Au3TaTe4 [P-42m] / r²SCAN / lattice constant a: 6.166 Å / lattice constant c: 6.075 Å / density: 9.219 g/cm³ / mean distance to the nearest neighbour: 2.718 Å / shortest distance from Ta to its first shell of neighbours: 2.654 Å / longest distance from Ta to its first shell of neighbours: 3.038 Å
Cs2K2ZnBi2 [R-3m] / GGA-PBEsol / lattice constant a: 6.312 Å / lattice constant c: 28.87 Å / density: 4.138 g/cm³ / mean distance to the nearest neighbour: 3.186 Å
cubic Na3AuTe2 [#214] / HSE / lattice constant a: 11.41 Å / density: 4.661 g/cm³ / mean distance to the nearest neighbour: 2.896 Å / shortest distance from Na to its first shell of neighbours: 3.187 Å / longest distance from Na to its first shell of neighbours: 3.545 Å
triclinic C4H5IN2O [#2], (010) plane strained biaxially by -3% / HSE06+D3 / lattice constant a: 6.073 Å / lattice constant b: 7.395 Å / lattice constant c: 7.517 Å / density: 2.426 g/cm³ / mean distance to the nearest neighbour: 1.239 Å / shortest distance from O to its first shell of neighbours: 1.341 Å; vs measured: C4H5IN2O (P-1): a = 6.526, b = 7.349, c = 7.64 Å (single crystal, 293 K, single-crystal diffraction, on the paper's own axes)